Calculated properties

1. Mo2SSe2Te (space group P3m1, #156), +1.6% biaxial strain in the (0001) plane, other dimensions held: PBE+D3(BJ) theoretical smallest direct gap 0.654 eV
2. Eu3Ir3Sb4 (space group I-43d, #220): PBE+U E_form -0.5 eV per atom
3. HP3-SiS2, +1.6% biaxial strain in the (001) plane: PBE cell volume per atom 23 A^3/atom; vs expt.: unstrained SiS2 (I-42d): volume 21.34 Å³/atom (diffraction)
4. Sn4S3Se5 (space group Cm, #8), -1% biaxial strain in the (100) plane: LDA (remark: doubtful) harmonic mean of the directional hole effective masses 0.607 mₑ
5. 1T-NbSe2 (space group P-3m1, #164), -2% biaxial strain in the (0001) plane: rev-vdW-DF2 cell volume per atom 21 A^3/atom; vs expt.: unstrained NbSe2 (P-6m2): volume 22.24 Å³/atom (diffraction)
6. WMo2N3 (space group P-6m2), -1% biaxial strain in the (11-20) plane: r²SCAN cell parameter a 2.833 Å, unit-cell parameter c 16.98 Å, density 11.66 g/cc, avg. NN distance r_NN 2.157 Å, distance from molybdenum to the closest atom in its first coordination shell 2.153 Å, maximum first-shell Mo–neighbour separation r_max 2.189 Å
7. SiSn (space group P63mc, #186), +2% uniaxial strain along [1-100]: r²SCAN (remark: without LO-TO splitting) ω_max(Γ) 346 cm-1
8. K4ZnP2 (space group R-3m), +0.5% biaxial strain in the (0001) plane: PBE cell volume per atom 35 A^3/atom; vs expt.: unstrained K4ZnP2 (R-3m): volume 34.53 Å³/atom (diffraction)
9. Pt3Zn3AlPb (space group Amm2, #38): MACE-MPA-0 (machine-learned potential) (remark: doubtful: it relaxed to a cell whose proportions differ from the given one's by over 8%) E_form -0.3 eV per atom
10. rutile-type WO2: PBEsol density 10.86 g/cc, avg. NN distance r_NN 1.970 Å, cell parameter a 4.965 Å, unit-cell parameter c 2.678 Å, mean W-site bond distance (CN = 6) 2.018 Å; vs expt.: WO2 (P21/c): density 10.8 g/cm³
11. 6R-CaSi2: r²SCAN cell volume per atom 22 A^3/atom; vs expt.: CaSi2 (P-3m1): volume 22.25 Å³/atom (diffraction)
12. Mn4SeTe3 (space group P4mm), +1% biaxial strain in the (001) plane: rev-vdW-DF2 strain perpendicular to the (001) plane -0.893 %
13. MoPb2 (space group P6222, #180): LDA G_Hill 53.33 GPa, Young's modulus (Voigt–Reuss–Hill average) 138.6 GPa, elastic stiffness constant C11 168.8 GPa, elastic stiffness constant C12 73.21 GPa, elastic stiffness constant C13 83.40 GPa, elastic stiffness constant C33 237.0 GPa
14. rhombohedral Al4C3 (space group R-3m): PBE theoretical VBM–CBM gap 1.3 eV; vs expt.: band gap 2.3 eV (single crystal, optical absorption)
15. Zr2Mo2C3Si (space group P63mc), +0.75% uniaxial strain along [1-100]: r²SCAN theoretical VBM–CBM gap 0.0 eV
16. MgZnO2 (space group P3m1, #156), +3% biaxial strain in the (0001) plane: rigid-ion Morse (force field) (remark: doubtful: it relaxed to a cell whose proportions differ from the given one's by over 8%) energy relative to the unstrained structure -4.791 meV/atom, avg. in-plane stress (+ = tension) -11.06 GPa
17. rock-salt ZrC (space group Fm-3m), +2.4% biaxial strain in the (110) plane: r²SCAN density 6.317 g/cc, avg. NN distance r_NN 2.372 Å, distance from carbon to the closest atom in its first coordination shell 2.372 Å, maximum first-shell C–neighbour separation r_max 2.413 Å, strain perpendicular to the (110) plane -1.131 %; vs expt.: unstrained ZrC (cubic, Fm-3m): density 6.73 g/cm³ (293 K)
18. Sr3Fe2O5 (space group Immm, #71), +0.5% biaxial strain in the (001) plane: HSEsol largest local spin magnetic moment μ_spin 3.350 μ_B; vs expt.: Sr3Fe2O5 (Immm): ordered moment 2.76 μB (for Fe, at 1.4 K, by neutron diffraction, on a powder)
19. CuGaC2O6 (space group R-3), on the lattice of CuInC2O6: PBE avg. NN distance r_NN 1.494 Å, mean Ga-site bond distance (CN = 6) 2.061 Å
20. WNi2Al (space group Fm-3m, #225), at 4 GPa: EAM (force field) cell volume per atom 13 A^3/atom
21. Sr2HfZrO6 (space group Pmm2, #25), at 12 GPa: PBE0@PBE theoretical VBM–CBM gap 6.2 eV
22. Na3LiV2O6 (space group C2/c): r²SCAN net magnetic moment μ 0.2 μB/atom
23. TaOS (space group Pmn21): PBEsol E_form -1.7 eV per atom
24. Sn3SiO8 (space group Cmmm, #65), at 10 GPa: PBE maximum first-shell Sn–neighbour separation r_max 2.083 Å, dilatation ΔV/V -4.537 %
25. InAlAsBi (space group Pmm2): PBE+D3(BJ) (remark: without LO-TO splitting) ω_max(Γ) 313 cm-1
26. Cd5SeTe4 (space group R3m, #160): PET-OMat-S (machine-learned potential) lowest Γ-point phonon frequency excluding acoustic modes (imaginary reported as negative) 20.94 cm-1
27. SO3 (space group R-3c, #167): PBE cell volume per atom 8 A^3/atom; vs expt.: SO3 (Pna21): volume 14.34 Å³/atom (diffraction)
28. MoWS2Se2 (space group P-6m2): LDA (remark: doubtful: it includes the strain energy of another functional's geometry) E_form -0.9 eV per atom
29. AuTe2I (space group Pmma, #51), -2.4% biaxial strain in the (001) plane: PBEsol energy relative to the unstrained structure 6.804 meV/atom, avg. in-plane stress (+ = tension) -1.511 GPa
30. Lu2ScTl9 (space group P-3m1, #164): RPBE cell volume per atom 28 A^3/atom
31. TiMo7 (space group C2/m, #12), -3% uniaxial strain along [001], other dimensions held: rev-vdW-DF2 mean density of states in a window of roughly ±0.2 eV centred on E_F 0.516 states/eV per atom
32. CdZnTe2 (space group P63mc, #186): HSE06@PBE theoretical VBM–CBM gap 1.4 eV